First-principles data

With PBE+D3(BJ), we obtain for AsO5V [P-1] (+2% (001) biaxial strain) a cell volume per atom of 15.6 A^3/atom. Experimentally, unstrained AsO5V (P21/c) has a volume of 11.92 Å³/atom (298 K, diffraction).
Calculations on Mo3ReS8 [Imm2] (-1% (010) biaxial strain) with vdW-DF yield a cell volume per atom of 19.6 A^3/atom.
With DFT-PBE, we obtain for Ba2O6TaTi [P4/mmm] (-1% (110) biaxial strain) a cell volume per atom of 13.5 A^3/atom.
Calculations on rutile F2Mg with PET-OMat-S (machine-learned potential) yield a cell volume per atom of 11.4 A^3/atom. In the lab, it shows a volume of 10.87 Å³/atom (diffraction).
With PET-OMat-S (machine-learned potential), we obtain for Ni5Si8Zr3 [Pmm2] (P = 2 GPa) a cell volume per atom of 13.8 A^3/atom.
Calculations on MnCo2Ge [Fm-3m] with PET-OMat-S (machine-learned potential) yield a cell volume per atom of 11.8 A^3/atom.
Calculations on GaGeLaPt2 [Pmm2] with DFT-PBEsol yield a cell volume per atom of 19.0 A^3/atom.
Calculations on O6Pb2TiZr [P4mm] (under uniaxial strain of +1% in the [110] direction) with DFT-PBEsol yield a cell volume per atom of 13.5 A^3/atom.
With PBE+D3(BJ), we obtain for AlGaSe2Te [R3m] a cell volume per atom of 22.8 A^3/atom.
Calculations on AgF4Sc [P4/mmm] (P = 4 GPa) with DFT-PBEsol yield a cell volume per atom of 15.9 A^3/atom.
With PET-MAD-S 1.6 (machine-learned potential), we obtain for GaN3Sc2 [P-3m1] a cell volume per atom of 10.6 A^3/atom.
With PET-OMAD-S (machine-learned potential), we obtain for Ti2V2CN [C2/m] a cell volume per atom of 11.4 A^3/atom.
With rev-vdW-DF2, we obtain for I2Mn [C2/m] (under uniaxial strain of +1.6% in the [010] direction) a cell volume per atom of 32.9 A^3/atom.
Calculations on MnP-type PW [Pnma] (under uniaxial strain of -0.5% in the [100] direction) with DFT-PBE yield a cell volume per atom of 14.7 A^3/atom. In experiments on unstrained PW (Pnma), the volume is 14.39 Å³/atom (diffraction).
Calculations on BaAlBO3F2 [P-62c] (+1.5% uniaxial strain along [0001]) with PET-OMAD-S+D3(BJ) (machine-learned potential) yield a cell volume per atom of 11.8 A^3/atom. In experiments on unstrained BaAlBO3F2 (P63/m), the volume is 12.12 Å³/atom (diffraction).
Calculations on cubic perovskite CaCsF3 [Pm-3m] with DFT-PBEsol yield a cell volume per atom of 18.2 A^3/atom.